DFT results

SrIr3B2 (P6/mmm, hexagonal) by r²SCAN => formation energy -0.57 eV per atom
LaEuO2Se (Cmcm, orthorhombic) by the free ion's multiplets => free f ion's effective moment at 300 K 3.1 μB
WSb2O6 (Fmm2, orthorhombic) by HSE06 with spin-orbit coupling => computed band gap 2.81 eV [measured: WSb2O6 (P-1): band gap 2.38 eV (nanostructure, UV-vis absorption edge of a suspension)]
monoclinic TcO2 by r2SCAN+rVV10 => formation energy -1.71 eV per atom [measured: formation enthalpy -433.3 kJ/mol, or -1.497 eV/atom (298 K)]
CoO2 (Pnnm, orthorhombic) by r2SCAN+U+rVV10 => formation energy -0.89 eV per atom
wurtzite BeO (P63mc, hexagonal) by r²SCAN => net magnetic moment 0.00 μB per atom
Ra2TeF2 (I4/mmm, tetragonal) by r2SCANh => computed band gap 3.46 eV
BaCo2(AsO4)2 (R-3, rhombohedral), pH: 8 by a Pourbaix diagram (r2SCAN, with tabulated energies of ions and oxides) => driving force to decompose in water at pH 8 and 0.9 V 0.12 eV per atom, share of its atoms other than O and H that dissolve or leave as gas at pH 8 and 0.9 V 60 %, volume of the solids with oxygen that it turns into at pH 8 and 0.9 V, over its own 0.3